## TiGeO4 (space group Cm)
MACE-MPA-0 (machine-learned potential) results
E_form: -2.4 eV per atom

## CSe2 (carbon diselenide) (space group Pbcn, no. 60), under an applied pressure of 2 GPa
HSE06+D3 results
computed E_g (direct): 2.560 eV

## chalcopyrite cadmium silicon phosphide, [110] axis strained by -2.4%, remaining dimensions unchanged
r2SCAN results
CBM effective mass: 0.33 m_e

## Ba4WSnO8 (space group P4/mmm, no. 123)
r2SCAN results
remark: doubtful: two programs disagree under PBEsol
average first-shell bond length around the Ba site: 2.666 Å

## alpha-cristobalite GeO2 (space group P41212), +1.6% biaxial strain in the (100) plane
HSE06 results
CBM effective mass: 0.46 m_e

## CrO3 (chromium trioxide) (space group Pm-3m, no. 221)
optB86b-vdW+U results
remark: not the ground state
net magnetization: 0.2 μ_B/atom

## W2Hf2C3 (space group C2/m, no. 12)
r2SCAN results
mean distance between the tungsten site and the 4 closest atoms: 2.128 Å

## SrAgTeBr (space group P4/nmm, no. 129)
TPSS results
CBM effective mass: 0.19 m_e

## Zn5CdGeO8 (space group Immm, no. 71)
ωB97X results
computed E_g (direct): 7.205 eV
median optical excitation energy: 15.91 eV

## TaMnPt2 (space group I4/mmm, no. 139)
WC results
net magnetization: 0.7 μ_B/atom

## Na4MgSi2Se6 (space group C2, no. 5), -1% [100] uniaxial strain
r2SCAN results
cell volume per atom: 23 Å3/atom

## ordered LaBi2O4Br0.5Cl0.5 (space group I4/mmm, no. 139)
MS0 results
computed bandgap: 1.4 eV

## ilmenite-type zinc metastannate (space group R-3, no. 148), -2% [0001] uniaxial strain
PBEsol results
computed E_g (direct): 1.533 eV
observed: unstrained ZnSnO3 (R-3): optical gap = 3.7 eV (at an unstated temperature, by optical absorption)

## Ni5Au2Sb (space group I4/mmm, no. 139)
OFR2 results
remark: doubtful: it includes the strain energy of another functional's geometry
E_form: 0.0 eV per atom

## CaPd5AlGa (space group Fmm2, no. 42)
r2SCAN results
DOS within ~0.4 eV of E_F: 0.321 states/eV per atom

## TiCu2 (space group Cmcm, no. 63), +1.5% [001] uniaxial strain
LDA results
DOS within ~0.2 eV of E_F: 0.598 states/eV per atom